Computed values

[DFT-PBEsol] Fe4Pt3Ni in Pmmm: heat of formation = -0.17 eV per atom
[hybrid DFT (HSE06)] SrPtCuZn in R3m: heat of formation = -0.55 eV per atom
[GLLB-SC] CsRb2CdF5 in Immm, -1.5% (100) biaxial strain: calculated band-gap energy = 8.23 eV
[HSE06+D3] In2AlTeSe2 in Cm, -2% (001) biaxial strain: calculated Eg^dir = 1.968 eV, energy relative to the unstrained structure = 6.758 meV atom⁻¹, direction-averaged in-plane stress σip (positive for tension) = -1.830 GPa
[r2SCAN+D3(BJ)] SrCaBi4O8 in Cm: cell volume per atom = 17.4 Å3/atom
[DFT-PBEsol] fergusonite YNbO4 (remark: doubtful): effective mass of electrons = 1.33 m0
[r2SCAN+rVV10] PoSbBr in P3m1: heat of formation = -0.46 eV per atom
[hybrid DFT (HSE06)] Ge3Si4C3 in Cm, +0.5% (100) biaxial strain: density of states within about 0.2 eV of the Fermi energy = 0.075 states/eV per atom, energy relative to the unstrained structure = 0.570 meV atom⁻¹, direction-averaged in-plane stress σip (positive for tension) = 1.139 GPa
[DFT (r2SCAN)] Li2CdGeS3Se in Cm: cell volume per atom = 21.9 Å3/atom
[optB86b-vdW] TlFeSe2 in C2/m, -3% uniaxial strain along [010] (remark: not the ground state; doubtful): density of states within about 0.2 eV of the Fermi energy = 0.721 states/eV per atom
[hybrid DFT (HSE06)] Mg3PtAg2 in P4/mmm: density of states within about 0.2 eV of the Fermi energy = 0.256 states/eV per atom
[hybrid DFT (HSE06)] NbZr2C2 in Immm: heat of formation = -0.77 eV per atom
[DFT (r2SCAN)] MgZn2O3 in P3m1, ε_[11-20] = +2.4%, uniaxial: static relative permittivity = 7.9
[vdW-DF-cx] CdO in Pm-3m, at 6 GPa: cell volume per atom = 11.6 Å3/atom; vs measured: CdO (Fm-3m) at ambient pressure: volume = 12.95 Å³/atom (diffraction)
[optPBE-vdW] Zr2Ti2W3N7 in R3m, using the Zr2Ti2Cr3N7 cell parameters: calculated band-gap energy = 0.00 eV
[hybrid DFT (HSE06)] CrMoN2 in P4/mmm (remark: doubtful: the run may have ended in a false, metastable or unconverged electronic or spin state): total magnetic moment per atom = 0.27 Bohr magnetons per atom
[HSE06+D3(BJ)] Hf2NbS3Te3 in P3m1, -3% (0001) biaxial strain, out-of-plane dimension fixed: density of states within about 0.2 eV of the Fermi energy = 0.347 states/eV per atom
[DFT (r2SCAN)] CuCPS in R3m, R3m ordering, 55% unlike pairs: heat of formation = 0.43 eV per atom
[r2SCAN+D3(BJ)] 1T-ZrTe2 in P-3m1, ε_[11-20] = -1%, uniaxial: density of states within about 0.2 eV of the Fermi energy = 0.237 states/eV per atom, average Fermi velocity = 4.077 10⁵ m/s, energy relative to the unstrained structure = 0.713 meV atom⁻¹, uniaxial tensile stress (negative in compression) = -0.749 GPa
[optB86b-vdW] ordered W0.5Mo0.5S1.5Se0.5, nanosheet, uniaxial strain εyy = +2%, y in-plane and ⊥ shortest lattice vector (remark: doubtful): hole eff. mass (directional harmonic avg.) = 3.270 m0
[BLYP] MgZn3STe3 in Amm2, +2% uniaxial strain along [100], other dimensions held (remark: doubtful: the differences between the cells may be largely numerical noise or rounding): effective mass of electrons = 0.10 m0
[hybrid DFT (HSE06)] AlSiO3 in P-31m, ε_[1-100] = +2%, uniaxial: cell volume per atom = 10.8 Å3/atom
[r2SCAN+rVV10] GaNBr in C2/m: effective mass of electrons = 0.49 m0
[SOGGA11-X] TlCrF6 in R-3, +1.5% biaxial strain in the (0001) plane, other dimensions held: calculated band-gap energy = 6.14 eV
[rev-vdW-DF2] Ti2Sn3S5Se5 in Cm: heat of formation = -0.74 eV per atom
[r2SCAN0] Al6N5As in R3: calculated band-gap energy = 4.40 eV
[hybrid DFT (HSE06)] Sr4Ga6O12S in I-43m: calculated Eg^dir = 3.840 eV, median photon energy of the optical transitions = 10.32 eV
[PBEsol+D3(BJ)] rhombohedral perovskite LaCuO3, ε_[0001] = -1%, uniaxial: density of states within about 0.2 eV of the Fermi energy = 0.266 states/eV per atom
[CAM-B3LYP] Cs2Tl2NiPdSe4 in Pmm2: calculated band-gap energy = 3.31 eV
[DFT (r2SCAN)] Mo3V in Cmcm: calculated density = 9.328 g/cm^3, average distance from each atom to its closest neighbor = 2.675 Å, length of lattice vector a = 8.772 Å, lattice parameter b = 8.828 Å, unit-cell edge length c = 3.115 Å, average distance from the Mo site to its 14 nearest neighbors = 2.877 Å
[PET-OMAD-S (machine-learned potential)] ordered In0.5Ga1.5NAs in P3m1: elastic stiffness coefficient c44 = 34.67 GPa, Poisson's ratio (Hill) = 0.317, polycrystalline longitudinal sound velocity = 4.940 km s⁻¹, speed of sound (shear waves, polycrystal) = 2.560 km s⁻¹, θD^el = 326.9 K
[PET-OMat-S (machine-learned potential)] Si2Ge in P6_3/mmc: heat of formation = 0.55 eV per atom